Simulation summary

Calculations on Zn2Al in Cmcm with PBEsol yield a volume of 15.4 Å³ per atom. Calculations on CaTiNiAs2 in I-4m2 with optB86b-vdW yield a volume of 18.7 Å³ per atom. Calculations on RuRh4Co5 in P4/mmm with r2SCAN yield a volume of 13.0 Å³ per atom. Calculations on rhombohedral perovskite LaAlO3 with SevenNet-0 (machine-learned potential) yield a volume of 11.1 Å³ per atom. Measurements on it find a volume of 11.05 Å³/atom (diffraction). With HSE06, we obtain for Rh3Zn in P6_3/mmc a volume of 13.6 Å³ per atom. Calculations on Pb5Se3Te2 in C2/m with PET-OMAD-S (machine-learned potential) yield a volume of 30.4 Å³ per atom. With r2SCAN, we obtain for Cr3Bi2 in R-3m a volume of 18.5 Å³ per atom. Calculations on La6Cd3In in Pmm2 with vdW-DF-cx yield a volume of 30.6 Å³ per atom. Calculations on AlTlBiAsTe4 in P2/m with r2SCAN yield a volume of 30.5 Å³ per atom. Calculations on LiLaSe2 in P-3m1 with r2SCAN yield a volume of 26.6 Å³ per atom. Calculations on B5AlAs2Sb4 in P3m1 with MACE-MPA-0 (machine-learned potential) yield a volume of 18.3 Å³ per atom. Calculations on LaScP in I4/mmm with r2SCAN yield a volume of 23.7 Å³ per atom. Calculations on In4PAs2Sb in P-4m2 with r2SCAN yield a volume of 29.4 Å³ per atom. Calculations on wurtzite CdO in P63mc (+4.5% biaxial strain in the (10-10) plane) with LDA yield a volume of 15.8 Å³ per atom. When unstrained CdO (Fm-3m) is measured, the volume is 12.94 Å³/atom (diffraction). Calculations on CuF3 in P6322 with r2SCAN yield a volume of 10.6 Å³ per atom. Calculations on Co2Al2Si in P-3m1 with PBEsol yield a volume of 12.6 Å³ per atom. Calculations on PdCu4In in Cmmm with HSE06 yield a volume of 14.1 Å³ per atom. With PBEsol, we obtain for EuNiZnAl2 in I4mm a volume of 17.8 Å³ per atom. Calculations on YGaCO in P6_3mc with HSE06 yield a volume of 13.6 Å³ per atom. With MS1, we obtain for GaAlSb2 in Pmc2_1 a volume of 29.5 Å³ per atom. Calculations on Rb2AsOF5 in I4mm with PBEsol yield a volume of 17.6 Å³ per atom. Calculations on Ag2B in Fm-3m with mBEEF yield a volume of 14.5 Å³ per atom. With GFN1-xTB (tight binding), we obtain for In5P2As3 in I-4m2 a volume of 27.4 Å³ per atom. Calculations on tetradymite-type Bi2Te2Se in R-3m with r2SCAN+D4 yield a volume of 33.3 Å³ per atom. Calculations on SnGeSeTe in Pmn2_1 with r2SCAN+rVV10 yield a volume of 27.8 Å³ per atom. Calculations on Ga2AlP2As in I-4m2 with r2SCAN yield a volume of 21.1 Å³ per atom. With PBEsol, we obtain for Al2S3 in R-3 a volume of 17.5 Å³ per atom. With HSE06, we obtain for Ni7Ge in Fm-3m (remark: doubtful) a volume of 11.2 Å³ per atom. With r2SCAN, we obtain for Co2Pt8ZnCd in I4/mmm (at 5 GPa) a volume of 14.4 Å³ per atom. Calculations on Mg2CuPt3Zn6 in Imm2 with SevenNet-l3i5 (machine-learned potential) yield a volume of 16.4 Å³ per atom. With r2SCAN, we obtain for C16 Zr2Ni in I4/mcm a volume of 18.3 Å³ per atom. In the lab, it shows a volume of 18.32 Å³/atom (diffraction). Calculations on AgAuN4Te2 in P-1 (-0.75% uniaxial strain along [010]) with r2SCAN+D3(BJ)-ATM+SOC yield a volume of 26.6 Å³ per atom.